Simulation summary

Cu4Ag2Pt in I4/mmm; DFT (PBEsol); E_form 0.14 eV per atom
Sn2Zr6O in Fm-3m; hybrid DFT (HSE06); V/N 19.9 Å3/atom
zinc-blende SiGe in F-43m, +1.5% uniaxial strain along [110]; hybrid DFT (HSE06); calculated band gap Eg 0.96 eV; vs experiment: Si0.5Ge0.5 (alloy, amorphous): optical gap 1.43 eV (film, hydrogenated a-Si,Ge:H, about 50 at.% Ge, magnetron sputtered, Tauc plot)
Ni4Cs2Se3S in Amm2; DFT (PBEsol); E_form -0.58 eV per atom
wurtzite BP in P63mc, -3.6% uniaxial strain along [0001]; SOGGA11; calculated band gap Eg 0.60 eV; vs experiment: unstrained BP (F-43m): band gap 2.0 eV (298 K)
Ga3AlFe4Ge4 in I4mm; DFT (r2SCAN); density of states within about 0.4 eV of the Fermi energy 0.517 states/eV per atom; maximum phonon frequency at Γ (simulation cell) 365.4 cm^-1; mixing energy relative to FeAlGe and FeGaGe in the P4/nmm structure -0.324 meV atom⁻¹
Li2BaCaBi2 in P-3m1; vdW-DF3-opt2; K0 32 GPa
boron nitride in Fmm2; DFT-LDA (remark: doubtful: it includes the strain energy of another functional's geometry); E − E(P63/mmc) 1.65 meV atom⁻¹
BaSr2Ga in P4/mmm; DFT (PBEsol); K0 17 GPa
Si4Ge3Sn in Cm, biaxially strained by -3% in the (001) plane; DFT (r2SCAN); frequency of the lowest Γ-point optical mode (negative values denote imaginary frequencies) 14.57 cm^-1
CoMn2Ge in F-43m, biaxially strained by -1% in the (001) plane; rSCAN (remark: doubtful: the run may have ended in a false, metastable or unconverged electronic or spin state); net spin moment 2.22 Bohr magnetons per atom; vs experiment: unstrained CoMn2Ge (F-43m): saturation moment per atom 0.7475 μB (polycrystal, 5 K, SQUID)
epsilon-Ag3Sn in Pmmn, +1.5% uniaxial strain along [010]; HISS; density of states within about 0.2 eV of the Fermi energy 0.201 states/eV per atom; E_strain 1.102 meV atom⁻¹; axial stress under uniaxial loading (tensile positive) 1.260 GPa
PtTiSi in F-43m, pressure: 6 GPa; DSH; calculated band gap Eg 1.58 eV
ScLaS2 in R3m, lattice fixed to that of LaYS2; DFT (r2SCAN); density of states within about 0.2 eV of the Fermi energy 0.330 states/eV per atom; Drude ħω_p (rms average over x, y and z) 1.997 eV; free-carrier plasma energy in the ab plane 2.183 eV; c-axis unscreened plasma energy 1.560 eV; (ρλ)_avg over directions 44.45 10⁻¹⁶ Ω m²; resistivity–mean free path product in the basal plane 38.44 10⁻¹⁶ Ω m²
Sn5Ge4C3 in Cm; DFT (r2SCAN); frequency of the lowest Γ-point optical mode (negative values denote imaginary frequencies) 28.42 cm^-1
Au2CaGe2 in I4/mmm; DFT (PBEsol); V/N 20.1 Å3/atom; vs experiment: volume 20.08 Å³/atom (diffraction)
LiAs3 in C2/m; DFT-LDA; density of states within about 0.2 eV of the Fermi energy 0.354 states/eV per atom; average Fermi velocity 7.033 10⁵ m/s
MgBiO3 in R-3, -2% biaxial strain in the (10-10) plane; DFT (r2SCAN); frequency of the lowest Γ-point optical mode (negative values denote imaginary frequencies) 96.14 cm^-1
PbP2O6 in C2/m; DFT (r2SCAN); harmonic mean of the directional hole effective masses 1.959 m₀
SnSiO4 in P2/c; DFT (PBEsol); conduction-band effective mass 0.28 m₀
W3Te5Se in Cm; rVV10; frequency of the lowest Γ-point optical mode (negative values denote imaginary frequencies) 27.88 cm^-1
HgSn2Pb2S5 in Cm, biaxially strained by -0.75% in the (010) plane; hybrid DFT (HSE06); calculated band gap Eg 0.94 eV
MgCsAs in P4/nmm; DFT (PBEsol); K0 21 GPa
RuPdP in F-43m; DFT (PBEsol); K0 236 GPa